Within PBEsol, KCaCO3F [P-6m2, #187] ((0001) plane strained biaxially by -2.4%) is found to have an atomic volume of 14 Å³/atom. In experiments on unstrained KCaCO3F (P-6m2), the volume is 14.34 Å³/atom (295 K, diffraction).
TiSiC2 [P63mc, #186] was studied in PBE, where its formation energy per atom equals -0.1 eV atom⁻¹.
Within PBE, Zn2GeSiN4 [P21, #4] (applied [001]–[010] shear of +6.75%) (remark: doubtful) is found to have a directionally averaged hole effective mass (harmonic mean) of 0.717 mₑ.
TiNb2N3 [C2/m] was studied in PBEsol, where its DOS near EF (about ±0.4 eV) equals 0.436 states/eV per atom, its G_Hill equals 162.0 GPa and its polycrystalline Young's modulus (Hill) equals 416.3 GPa.
Within PBEsol, NiAl [P-3m1] is found to have a crystallographic density Dx of 5.624 g/cc, an average nearest-neighbor distance of 2.406 Å, an a-axis length of 2.719 Å, a cell parameter along the c axis of 7.904 Å and a ⟨dNN⟩ (Ni site, 12-fold coordination) of 2.582 Å. As measured, NiAl (Pm-3m) has a density of 5.86 g/cm³.
Within PBE, Rb2PbSnI6 [P4/mmm, #123] is found to have a directionally averaged hole effective mass (harmonic mean) of 0.092 mₑ.
Within PET-OMAD-S (machine-learned potential), HfSi4C5 [P3m1, #156] is found to have an atomic volume of 11 Å³/atom.
Within r2SCAN, a freestanding sheet of platinum diselenide (biaxial strain ε∥ = +1.5%) (remark: without LO-TO splitting) is found to have a highest phonon wavenumber at q = 0 (without LO–TO splitting) of 229 cm-1.